InAsO2 (R-3m)
functional: r2SCAN
remark: without LO-TO splitting
top zone-centre optical mode: 557 cm-1

hexagonal lanthanum oxide, +3% uniaxial strain along [11-20]
functional: r2SCAN
remark: without LO-TO splitting
top zone-centre optical mode: 443 cm-1
experiment: unstrained La2O3 (P-3m1): highest zone-centre phonon 408 cm⁻¹ (single crystal, Raman spectroscopy)

InAl4P5 (indium aluminum phosphide) (R3m, no. 160)
functional: PET-OMat-S (machine-learned potential)
remark: without LO-TO splitting
top zone-centre optical mode: 462 cm-1

Sc4AsSe3 (Cmmm)
functional: r2SCAN
remark: without LO-TO splitting
top zone-centre optical mode: 261 cm-1

Hg3MgSeTe3 (R3m, no. 160)
functional: PET-OMat-S (machine-learned potential)
remark: without LO-TO splitting
top zone-centre optical mode: 248 cm-1

GaPSe4 (P-42c, no. 112)
functional: PET-OMat-S+D3(BJ) (machine-learned potential)
remark: doubtful: it relaxed to a cell whose proportions differ from the given one's by over 8%; without LO-TO splitting
top zone-centre optical mode: 421 cm-1

Zr8Pt2AgAu (I4/mmm), -0.8% biaxial strain in the (100) plane
functional: PBEsol
remark: without LO-TO splitting
top zone-centre optical mode: 233 cm-1

B20 RuGe (P213), +2% uniaxial strain along [111], other dimensions held
functional: r2SCAN
remark: without LO-TO splitting
top zone-centre optical mode: 295 cm-1